Within PBEsol, HgPbTe$_2$ (#31) (under an applied pressure of 1 GPa) is found to have a volume of 30.4 Å³ per atom.
CsRb2MgBr5 (Immm) was studied in HSE06+BSE, where its refractive index at 589 nm with excitons equals 1.852.
HfN$_2$OTi (#107) ((110) biaxial strain, ε$_∥$ = +1.6%, ε$_⊥$ = 0) was studied in PET-OMAD-S (machine-learned potential), where its energy relative to the unstrained cell equals 9.820 meV/atom and its mean in-plane stress, positive in tension equals 6.156 GPa.
Within MACE-MPA-0 (machine-learned potential), CdHgSe$_2$TeZn (#8) is found to have a transverse speed of sound in a polycrystal of 1.585 km/s and an elastic Debye temperature of 170.3 K.
Fe$_2$MnTi$_3$ (#123) (under an applied pressure of 8 GPa) was studied in HSEsol, where its magnetic moment equals 0.09 μB per atom.
Within PET-OMAD-S+D3(BJ) (machine-learned potential), Li2HgSiSe4 (I-42m) is found to have a volume of 22.4 Å³ per atom.
AgAuBi$_2$Sr$_2$ (#8) was studied in PBEsol, where its volume equals 28.3 Å³ per atom.
Within HSE06, delafossite CuInO2 (R-3m) (+3.6% shear strain between [11-20] and [1-100]) is found to have a calculated band gap of 1.69 eV.
Within HSE06, AgAl$_2$CuTi$_2$ (#187) is found to have a calculated band gap of 0.00 eV.
fluorite CaF$_2$ was studied in PBEsol, where its lowest optical phonon at the zone centre (negative if imaginary) equals 248.9 cm⁻¹, its mean electronic relative permittivity equals 2.324, its long-wavelength refractive index (mean over directions) equals 1.524 and its birefringence (extraordinary less ordinary index) equals 0.000. In experiments on it, the electronic permittivity is 2.04 and the refractive index is 1.4 (at 4000 nm). In experiments on CaF2 (Fm-3m), the size of the birefringence is 0.0025 (evaporated film, from columnar microstructure, optic axis normal to film).
Within PBEsol, Al$_3$As$_6$InSc$_2$ (#6) is found to have a density of states within about 0.4 eV of the Fermi level of 0.308 states/eV per atom.
Within PET-OMAD-S (machine-learned potential), CaF2-type Al$_2$Pt (-3.6% uniaxial strain parallel to [001]) is found to have a volume of 16.9 Å³ per atom. Experimentally, unstrained Al2Pt (Fm-3m) has a volume of 17.20 Å³/atom (diffraction).
Within MS0, Ag$_2$GeS$_3$SeSr (#1) is found to have a formation energy of -0.78 eV per atom.
HfRh2Ni (P4/mmm) was studied in r2SCAN, where its density of states within about 0.2 eV of the Fermi level equals 0.952 states/eV per atom and its mean Fermi velocity equals 3.314 10⁵ m/s.
Within PBEsol, ordered PbS$_{0.2}$Te$_{0.8}$ (#12) (remark: doubtful) is found to have a hole mass (harmonic mean over directions) of 0.116 m_e.
Ga$_2$LaNi$_2$ (#139) was studied in LDA, where its density of states within about 0.2 eV of the Fermi level equals 0.854 states/eV per atom.